DFT results

Experiment gives FePd (P4/mmm) an ordered moment of 3.01 μB (for Fe, extrapolated from room temperature to 0 K, by neutron diffraction). With DFT-LDA, we obtain for L10 FePd a DOS within ~0.2 eV of EF of 0.635 states/eV per atom, an average Fermi velocity of 4.727 10⁵ m/s, a DOS spin polarization near EF of -52.59 % and a highest spin magnetic moment among all atomic sites of 2.725 μ_B. With PBEsol+SOC, we obtain for CuSbSe2 (space group R-3m) a DOS within ~0.2 eV of EF of 0.247 states/eV per atom and an average Fermi velocity of 6.374 10⁵ m/s. With DFT (PBE), we obtain for NbTaS2Se2 (space group P3m1) (+1.5% biaxial strain in the (0001) plane) a DOS within ~0.2 eV of EF of 0.844 states/eV per atom. With r²SCAN+rVV10, we obtain for the Ti-Mo-Co compound TiMoCo (space group Ima2) ((100) in-plane biaxial strain of +2.4%, no out-of-plane cell relaxation) a DOS within ~0.2 eV of EF of 1.056 states/eV per atom, an energy difference ΔE with respect to the unstrained lattice of 23.99 meV per atom and a mean biaxial stress (tension positive) of 10.96 GPa. Calculations on FeNbS4 (space group P2/m) (at 3 GPa) with DFT-LDA yield a DOS within ~0.2 eV of EF of 0.623 states/eV per atom, a DOS spin polarization near EF of -26.96 % and a highest spin magnetic moment among all atomic sites of 0.750 μ_B. Experimentally, Mn3Ga (P63/mmc) has an ordered moment of 2.4 μB (D0_19, for Mn). With r2SCAN meta-GGA, we obtain for hexagonal Mn3Ga (space group P63/mmc) (remark: not the ground state) a DOS within ~0.2 eV of EF of 0.895 states/eV per atom, a DOS spin polarization near EF of 21.52 % and a highest spin magnetic moment among all atomic sites of 2.907 μ_B. Calculations on manganese nickel mercury germanide (Mn2Ni4HgGe) (space group R-3m) with DFT (PBE) yield a DOS within ~0.2 eV of EF of 0.685 states/eV per atom, a DOS spin polarization near EF of -23.78 % and a highest spin magnetic moment among all atomic sites of 3.531 μ_B. With AM05, we obtain for CuIn4 (space group I4/mmm) a DOS within ~0.2 eV of EF of 0.396 states/eV per atom.